Simulation summary

compound & space group & case & method & remark & result & observed \\
\hline
HfTaCN & R3m & - & DFT (PBEsol) & - & crystallographic density Dx 14.26 g/cc; nearest-neighbor distance averaged over all atoms 2.219 angstrom; a-axis lattice constant 3.162 angstrom; unit-cell edge length c 15.55 angstrom; ⟨d⟩ from the Ta site to its 6 NNs 2.223 angstrom & - \\
BaSrHf2O6 & P42/mcm & - & DFT (PBE) & - & crystallographic density Dx 7.824 g/cc; nearest-neighbor distance averaged over all atoms 2.224 angstrom; a-axis lattice constant 5.866 angstrom; unit-cell edge length c 8.364 angstrom & - \\
defect stannite zinc indium selenide & - & - & DFT (PBE) & - & crystallographic density Dx 5.094 g/cc; nearest-neighbor distance averaged over all atoms 2.539 angstrom; a-axis lattice constant 5.870 angstrom; unit-cell edge length c 11.56 angstrom; closest interatomic contact involving indium 2.638 angstrom & a = 5.711, c = 11.421 Å (powder X-ray diffraction); ZnIn2Se4 (I-4): density = 5.36 g/cm³ (direct experimental density, not x-ray) \\
IrMnS4 & P21/c & - & DFT (PBEsol) & - & crystallographic density Dx 7.539 g/cc; nearest-neighbor distance averaged over all atoms 2.233 angstrom; a-axis lattice constant 5.491 angstrom; b lattice parameter 5.486 angstrom; unit-cell edge length c 5.489 angstrom; β angle of the conventional unit cell 90.36 degrees & - \\
Zn2ZrGeO6 & R3, No. 146 & - & DFT (PBEsol) & - & crystallographic density Dx 6.116 g/cc; nearest-neighbor distance averaged over all atoms 1.938 angstrom; a-axis lattice constant 5.151 angstrom; unit-cell edge length c 13.85 angstrom; ⟨d⟩ from the Zr site to its 6 NNs 2.097 angstrom & - \\
MnB2 (manganese diboride) & P6/mmm, No. 191 & - & DFT (PBEsol) & not the ground state & crystallographic density Dx 5.779 g/cc; nearest-neighbor distance averaged over all atoms 1.890 angstrom; a-axis lattice constant 2.970 angstrom; unit-cell edge length c 2.879 angstrom; ⟨d⟩ from the Mn site to its 12 NNs 2.239 angstrom & density = 5.34 g/cm³ (hexagonal, theoretical density from lattice), a = 3.007, c = 3.037 Å (AlB2 type) \\
Cu3Ag3Sn2 & R3m, No. 160 & - & DFT (PBE) & - & crystallographic density Dx 9.023 g/cc; nearest-neighbor distance averaged over all atoms 2.744 angstrom; a-axis lattice constant 4.608 angstrom; unit-cell edge length c 22.57 angstrom; mean distance between the Cu site and its first-shell neighbors 2.958 angstrom & - \\
NbCu & R-3m, No. 166 & - & DFT (PBE) & - & crystallographic density Dx 8.350 g/cc; nearest-neighbor distance averaged over all atoms 2.763 angstrom; a-axis lattice constant 2.763 angstrom; unit-cell edge length c 14.12 angstrom; ⟨d⟩ from the Cu site to its 6 NNs 2.763 angstrom & - \\
GaScN2 & C2/m & - & DFT (PBEsol) & - & crystallographic density Dx 5.721 g/cc; nearest-neighbor distance averaged over all atoms 2.131 angstrom; a-axis lattice constant 10.21 angstrom; b lattice parameter 3.084 angstrom; unit-cell edge length c 5.328 angstrom; β angle of the conventional unit cell 98.88 degrees & - \\
Cu3Zn5O8 & Amm2, No. 38 & - & DFT-LDA & - & crystallographic density Dx 6.004 g/cc; nearest-neighbor distance averaged over all atoms 1.923 angstrom; a-axis lattice constant 3.176 angstrom; b lattice parameter 12.70 angstrom; unit-cell edge length c 8.854 angstrom; ⟨d⟩ from the Cu site to its 4 NNs 1.925 angstrom & - \\
Hg3S2Se & P-3m1, No. 164 & - & DFT (PBEsol) & - & crystallographic density Dx 9.717 g/cc; nearest-neighbor distance averaged over all atoms 2.754 angstrom; a-axis lattice constant 3.910 angstrom; unit-cell edge length c 9.617 angstrom; ⟨d⟩ from the Hg site to its 6 NNs 2.769 angstrom & - \\
Nb2MoSi6 & Immm, No. 71 & - & DFT (PBE) & - & crystallographic density Dx 5.758 g/cc; nearest-neighbor distance averaged over all atoms 2.656 angstrom; a-axis lattice constant 3.259 angstrom; b lattice parameter 8.118 angstrom; unit-cell edge length c 9.816 angstrom; ⟨d⟩ from the Nb site to its 10 NNs 2.695 angstrom & - \\
GeIn2S2Te2 & Imm2, No. 44 & - & DFT (PBE) & - & crystallographic density Dx 5.502 g/cc; nearest-neighbor distance averaged over all atoms 2.619 angstrom; a-axis lattice constant 5.594 angstrom; b lattice parameter 6.002 angstrom; unit-cell edge length c 11.18 angstrom; mean distance between the In site and its first-shell neighbors 2.862 angstrom & - \\
BiAlSe3 & R3c & - & DFT (PBE) & - & crystallographic density Dx 6.085 g/cc; nearest-neighbor distance averaged over all atoms 2.627 angstrom; a-axis lattice constant 7.055 angstrom; unit-cell edge length c 17.96 angstrom; ⟨d⟩ from the Bi site to its 6 NNs 2.944 angstrom & - \\
CuSn3O4 & P4mm & - & rev-vdW-DF2 & - & crystallographic density Dx 5.996 g/cc; nearest-neighbor distance averaged over all atoms 2.136 angstrom; a-axis lattice constant 3.844 angstrom; unit-cell edge length c 9.066 angstrom; ⟨d⟩ from the Cu site to its 4 NNs 1.955 angstrom & - \\
ordered Li2Sn0.5Si0.5As2 & Amm2, No. 38 & - & DFT (PBEsol) & - & crystallographic density Dx 3.821 g/cc; nearest-neighbor distance averaged over all atoms 2.546 angstrom; a-axis lattice constant 11.26 angstrom; b lattice parameter 3.442 angstrom; mean distance between the As site and its first-shell neighbors 2.575 angstrom & - \\
TaVO5 & I4mm, No. 107 & - & DFT (PBEsol) & - & crystallographic density Dx 4.365 g/cc; nearest-neighbor distance averaged over all atoms 1.797 angstrom; a-axis lattice constant 5.091 angstrom; unit-cell edge length c 9.155 angstrom; ⟨d⟩ from the V site to its 5 NNs 1.790 angstrom & - \\
CuGaSSe & P-6m2, No. 187 & - & PBE+D3(BJ) & - & crystallographic density Dx 4.725 g/cc; nearest-neighbor distance averaged over all atoms 2.324 angstrom; a-axis lattice constant 3.675 angstrom; unit-cell edge length c 14.68 angstrom; ⟨d⟩ from the Cu site to its 4 NNs 2.342 angstrom & - \\
Ta4Al3C6 & P6_3/mmc, No. 194 & - & DFT (PBEsol) & - & crystallographic density Dx 10.17 g/cc; nearest-neighbor distance averaged over all atoms 2.094 angstrom; a-axis lattice constant 3.226 angstrom; unit-cell edge length c 31.78 angstrom; ⟨d⟩ from the Ta site to its 6 NNs 2.272 angstrom & - \\
ordered KCdP0.5Sb0.5 & P3m1, No. 156 & - & DFT (PBE) & - & crystallographic density Dx 3.486 g/cc; nearest-neighbor distance averaged over all atoms 2.940 angstrom; a-axis lattice constant 4.685 angstrom; unit-cell edge length c 11.42 angstrom; ⟨d⟩ from the Cd site to its 3 NNs 2.726 angstrom & - \\
Sn2Ge7C3 & P3m1 & - & DFT (PBE) & - & crystallographic density Dx 5.487 g/cc; nearest-neighbor distance averaged over all atoms 2.170 angstrom; a-axis lattice constant 3.754 angstrom; unit-cell edge length c 19.39 angstrom; ⟨d⟩ from the C site to its 4 NNs 2.131 angstrom & - \\
zinc-blende aluminum antimonide & - & - & DFT (PBE) & - & crystallographic density Dx 4.101 g/cc; nearest-neighbor distance averaged over all atoms 2.694 angstrom; a-axis lattice constant 6.222 angstrom; ⟨d⟩ from the Al site to its 4 NNs 2.694 angstrom & density = 4.3 g/cm³ (zincblende, 300 K), a = 6.13 Å (single crystal, 300 K) \\
K2CuGaCl6 & Fm-3m, No. 225 & - & DFT (PBEsol) & - & crystallographic density Dx 3.094 g/cc; nearest-neighbor distance averaged over all atoms 2.610 angstrom; a-axis lattice constant 9.693 angstrom; ⟨d⟩ from the Cu site to its 6 NNs 2.446 angstrom & - \\
HfNbO4 & I4_1/a, No. 88 & - & DFT (PBE) & - & crystallographic density Dx 8.233 g/cc; nearest-neighbor distance averaged over all atoms 2.004 angstrom; a-axis lattice constant 5.091 angstrom; unit-cell edge length c 10.44 angstrom; closest interatomic contact involving niobium 1.978 angstrom & - \\
TiMo & Pm-3m & - & r2SCAN meta-GGA & - & crystallographic density Dx 7.586 g/cc; nearest-neighbor distance averaged over all atoms 2.734 angstrom; a-axis lattice constant 3.158 angstrom; closest interatomic contact involving molybdenum 2.734 angstrom & - \\
vacancy-ordered double perovskite potassium hexachlorotitanate & Fm-3m, No. 225 & - & DFT (PBE) & - & crystallographic density Dx 2.240 g/cc; nearest-neighbor distance averaged over all atoms 2.622 angstrom; a-axis lattice constant 10.02 angstrom; ⟨d⟩ from the K site to its 12 NNs 3.544 angstrom & density = 2.4 g/cm³ (298 K), a = 9.792 Å (diffraction) \\
ordered ZnIn1.5Al0.5O4 & R-3m, No. 166 & - & DFT (PBEsol) & - & crystallographic density Dx 6.310 g/cc; nearest-neighbor distance averaged over all atoms 2.005 angstrom; a-axis lattice constant 6.191 angstrom; unit-cell edge length c 14.99 angstrom; ⟨d⟩ from the In site to its 6 NNs 2.157 angstrom & - \\
ZrTa3Si4 & Pmm2, No. 25 & - & DFT (PBE) & - & crystallographic density Dx 9.323 g/cc; nearest-neighbor distance averaged over all atoms 2.660 angstrom; a-axis lattice constant 3.439 angstrom; b lattice parameter 7.896 angstrom; unit-cell edge length c 4.896 angstrom; ⟨d⟩ from the Zr site to its 10 NNs 2.844 angstrom & - \\
cubic perovskite BTO & - & - & DFT (PBEsol) & - & crystallographic density Dx 6.149 g/cc; nearest-neighbor distance averaged over all atoms 2.154 angstrom; a-axis lattice constant 3.978 angstrom; ⟨d⟩ from the Ba site to its 12 NNs 2.813 angstrom & density = 6.02 g/cm³ (cubic), a = 4.006 Å (diffraction) \\
ThIrPb & P-62m, No. 189 & - & r2SCAN meta-GGA & - & crystallographic density Dx 14.84 g/cc; nearest-neighbor distance averaged over all atoms 2.953 angstrom; a-axis lattice constant 7.696 angstrom; unit-cell edge length c 4.134 angstrom; ⟨d⟩ from the Ir site to its 9 NNs 3.015 angstrom & - \\
LaAsAl2O6 & R32, No. 155 & - & r2SCAN meta-GGA & - & crystallographic density Dx 5.808 g/cc; nearest-neighbor distance averaged over all atoms 1.970 angstrom; a-axis lattice constant 5.273 angstrom; unit-cell edge length c 12.96 angstrom; ⟨d⟩ from the As site to its 3 NNs 2.157 angstrom & - \\
YMn2Ge2C & P4/mmm, No. 123 & AFM stacking of FM (110) layers & DFT (PBE) & - & crystallographic density Dx 7.000 g/cc; nearest-neighbor distance averaged over all atoms 2.259 angstrom & - \\